DFT results

Formula & Symmetry & Case & lab value & Functional & Remark & Result \\
\hline
CaH2 & P42/mnm & - & - & WC & - & calculated direct band gap 2.479 eV \\
cubic AlGeLaO₆Ti & No. 216 & - & - & LDA & - & calculated bandgap 2.53 eV \\
WC-type CrC & P-6m2 & -3% biaxial strain in the (0001) plane, other dimensions held & - & GGA-PBEsol & - & lowest optical phonon frequency at Γ (imaginary shown as negative) 652.0 cm^-1 \\
cubic Ag & No. 225 & - & volume = 17.06 Å³/atom (diffraction) & r²SCAN & - & average volume per atom 17.3 Å^3/atom \\
cubic Ba₂O₆SnTi & No. 225 & - & - & LDA & doubtful: it includes the strain energy of another functional's geometry & formation energy per atom -3.03 eV atom⁻¹ \\
trigonal MoS₃SeTa & No. 156 & - & - & GGA-PBEsol & - & calculated bandgap 0.00 eV \\
orthorhombic Ge₂HfSi₂Ti₃ & No. 25 & - & - & BLYP & - & DOS near EF (about ±0.2 eV) 0.511 states/eV per atom \\
orthorhombic BaO₆PbZr₂ & No. 38 & - & - & GGA-PBE & - & average volume per atom 15.1 Å^3/atom \\
tetragonal LaNaO₆Ru₂ & No. 121 & biaxial ε∥ = -1.6%, (001) plane & - & GGA-PBE & - & lattice parameter a 5.385 angstrom; lattice constant c 8.076 angstrom; density 6.524 g cm⁻³; nearest-neighbor distance averaged over all atoms 2.076 angstrom; smallest first-neighbour distance of oxygen 1.966 angstrom; maximum first-shell O–neighbour separation r_max 2.019 angstrom \\
full-Heusler Fe₂SnTi & - & biaxial ε∥ = +0.5%, (001) plane & - & GGA-PBEsol & - & E_strain 0.590 meV per atom; average in-plane stress (σxx + σyy)/2 (tensile > 0) 1.948 GPa \\
trigonal ordered CdS₀.₅Se₀.₅ & No. 156 & P3m1 chemical order, 50% hetero-pairs & - & PET-MAD-S 1.6 (machine-learned potential) & - & average volume per atom 27.0 Å^3/atom \\
rhombohedral C₅Ti₈ & No. 166 & - & - & PET-OMAD-S (machine-learned potential) & - & average volume per atom 12.1 Å^3/atom \\
orthorhombic ordered In₀.₈₇₅Al₀.₁₂₅As & No. 25 & - & - & MS2 & - & average volume per atom 27.5 Å^3/atom \\
Cu2GaScO4 & P-3m1 & - & - & vdW-DF-cx & doubtful & harmonic mean of the directional hole effective masses 1.226 m_0 \\
rock-salt GaN & - & - & GaN (wurtzite, P63mc): band gap = 3.4 eV (optical) & GGA-PBEsol & - & calculated bandgap 0.52 eV \\
K3VBi2O9 & P4/mmm & - & - & GGA-PBEsol & doubtful & DOS near EF (about ±0.4 eV) 0.204 states/eV per atom; spin polarisation near the Fermi level -34.75 % \\
rhombohedral ordered Sn₀.₅Ge₀.₅ & No. 160 & biaxial ε∥ = +2%, (0001) plane & - & GGA-PBEsol & - & lattice parameter a 4.398 angstrom; lattice constant c 53.06 angstrom; density 5.363 g cm⁻³; nearest-neighbor distance averaged over all atoms 2.623 angstrom; smallest first-neighbour distance of tin 2.650 angstrom; maximum first-shell Sn–neighbour separation r_max 2.827 angstrom \\
trigonal S & No. 152 & - & S (orthorhombic S8, Fddd): highest zone-centre phonon = 470 cm⁻¹ (powder, Raman) & GGA-PBE & doubtful: it relaxed to a cell whose proportions differ from the given one's by over 8%; without LO-TO splitting & highest Γ-point phonon frequency 486 cm^-1 \\
hexagonal Mo₃S₈Ta & No. 187 & biaxially strained by +3% in the (0001) plane, cell otherwise fixed & - & PBE+D3(BJ) & doubtful & E_strain 24.24 meV per atom \\
Cu2Te & Fm-3m & at 3 GPa & - & GGA-PBE & - & lowest optical phonon frequency at Γ (imaginary shown as negative) 103.8 cm^-1 \\
InGaSSe & - & sheet, -0.5% biaxial strain in its plane & - & LDA & - & electron band mass 0.19 m_0 \\
YSc2InN4 & P2/m & +3.6% biaxial strain in the (001) plane, other dimensions held & - & PET-OMAD-S (machine-learned potential) & - & E_strain 40.56 meV per atom; average in-plane stress (σxx + σyy)/2 (tensile > 0) 13.69 GPa \\
orthorhombic AgNbO₃ & No. 63 & -0.5% [001] uniaxial strain & unstrained AgNbO3 (perovskite type): density = 6.782 g/cm³ (X-ray cell volume) & GGA-PBEsol & - & lattice parameter a 7.746 angstrom; cell length b 7.840 angstrom; lattice constant c 7.806 angstrom; density 6.972 g cm⁻³; nearest-neighbor distance averaged over all atoms 2.074 angstrom; smallest first-neighbour distance of silver 2.340 angstrom \\
trigonal CdPbTe₂ & No. 156 & - & - & GGA-PBE & - & formation energy per atom -0.29 eV atom⁻¹ \\
L10 FeNi & - & - & Fe0.5Ni0.5 (alloy, Fm-3m): ordered moment = 2.6 μB (for Fe, neutron diffraction and magnetometry) & GGA-PBEsol & - & DOS near EF (about ±0.2 eV) 0.627 states/eV per atom; mean Fermi speed 4.506 10⁵ m/s; spin polarisation near the Fermi level -30.43 %; largest on-site spin moment 2.523 Bohr magnetons \\
bulk Janus 3R-MoSSe & - & biaxial ε∥ = +1%, (0001) plane & - & GGA-PBE & - & harmonic mean of the directional hole effective masses 0.722 m_0 \\
IrPtNi2Si4 & Pm & -1% uniaxial strain along [001] & - & r²SCAN & - & maximum first-shell Ir–neighbour separation r_max 2.825 angstrom; average Poisson strain 0.303 % \\
monoclinic N₂NbTi & No. 12 & -1.5% [010] uniaxial strain & - & GGA-PBEsol & - & maximum first-shell N–neighbour separation r_max 2.184 angstrom; average Poisson strain 0.449 % \\
Hf2ZrTiO8 & P-42m & -1.5% biaxial strain in the (001) plane & - & GGA-PBEsol & - & harmonic mean of the directional hole effective masses 2.389 m_0 \\
S₂Se₂SiSn & - & two-dimensional structure & - & GGA-PBEsol & doubtful & electron affinity 5.62 eV \\
SnHfO4 & P-421m & +1.5% uniaxial strain along [110] & - & r²SCAN & - & average volume per atom 12.4 Å^3/atom \\
trigonal AgCl₂Rb & No. 164 & - & - & rSCAN & - & electron band mass 0.37 m_0 \\